First-principles data

When tetragonal As1 Ba1 Cu1 Mn1 Te1 in P4/nmm is calculated with HSE06, the calculated least direct gap is 1.02 eV and the calculated band gap with spin-orbit coupling is 0.86 eV.
Experimentally, TeO2 (alpha-TeO2 (paratellurite), P41212) has a smallest direct gap of 3.79 eV (powder, diffuse reflectance spectroscopy). We ran HSE06 on rutile-type tellurium dioxide and found that its calculated least direct gap is 1.08 eV.
We ran HSE06 on monoclinic Fe2 O5 Zr1 in C2/c and found that its calculated least direct gap is 3.78 eV and its calculated band gap with spin-orbit coupling is 3.72 eV.
In experiments on MnO (manganosite, Fm-3m), the density is 5.46 g/cm³. When NiAs-type manganese monoxide in P63/mmc is calculated with HSE06, the calculated least direct gap is 3.64 eV, the density is 5.39 g/cm³ and the energy above competing phases is 132 meV/atom.
When NiCrVO5 in C2/c is calculated with HSE06, the calculated least direct gap is 2.95 eV.
We ran r²SCAN+U on TlFeO3 in R3c and found that its calculated least direct gap is 1.27 eV.
We ran r2SCAN on BaCo4O5 in I-4 and found that its calculated least direct gap is 1.25 eV.
When monoclinic B1 N6 P3 in C2 is calculated with HSE06, the calculated least direct gap is 4.02 eV.
We ran r2SCAN on tetragonal Be1 Cd1 O2 in P4/nmm and found that its calculated least direct gap is 2.47 eV.
When BaCuSeS in Cmce is calculated with HSE06, the calculated least direct gap is 1.64 eV and the calculated band gap with spin-orbit coupling is 1.64 eV.
We ran r2SCAN on triclinic Lu1 Mo1 O3 in P-1 and found that its calculated least direct gap is 1.46 eV.
We ran HSE06 on tetragonal ordered K0.5Na0.5RuO3 in P4/mmm and found that its calculated least direct gap is 1.48 eV.
Experimentally, AgInS2 (I-42d) has a band gap of 1.87 eV (tetragonal chalcopyrite). When chalcopyrite AIS in I-42d is calculated with HSE06, the calculated least direct gap is 1.47 eV.
When B2O3 (Cmc21) is measured, the density is 3.11 g/cm³ (B2O3-II). When boric oxide-II is calculated with r²SCAN0, the calculated least direct gap is 12.24 eV, the density is 3.16 g/cm³ and the energy above competing phases is -1966 meV/atom.
We ran HSE06 on Ba5Bi3 in P63/mcm and found that its calculated least direct gap is 0.20 eV.
When γ-iron(III) oxide-hydroxide in Cmc21 is calculated with r²SCAN+U+rVV10, the calculated least direct gap is 2.36 eV.
When orthorhombic Cs1 O6 V1 W1 in Ima2 is calculated with HSE06, the calculated least direct gap is 4.08 eV, the density is 5.77 g/cm³ and the energy above competing phases is 13 meV/atom.
We ran r2SCAN on LaMoN3 in Pna21 and found that its calculated least direct gap is 1.15 eV.
We ran HSE06 on orthorhombic As4 Pa1 Th1 Y1 in I212121 and found that its calculated least direct gap is 0.31 eV and its calculated band gap with spin-orbit coupling is 0.06 eV.
We ran r²SCAN+rVV10 on LaAg3Sb2 in P-3m1 and found that its calculated least direct gap is 0.66 eV.
When PON in I212121 is calculated with HSE06, the calculated least direct gap is 7.28 eV.
We ran r2SCAN on triclinic B1 Be1 O6 Si1 Y1 in P-1 and found that its calculated least direct gap is 6.38 eV.
We ran r²SCAN+U on monoclinic nickel(III) oxyhydroxide (NiO(OH)) in Cm and found that its calculated least direct gap is 0.64 eV.
We ran PBE0 on rhombohedral Fe1 Nb1 Ni2 O6 in R3 and found that its calculated least direct gap is 4.17 eV, its density is 5.77 g/cm³ and its energy above competing phases is 61 meV/atom.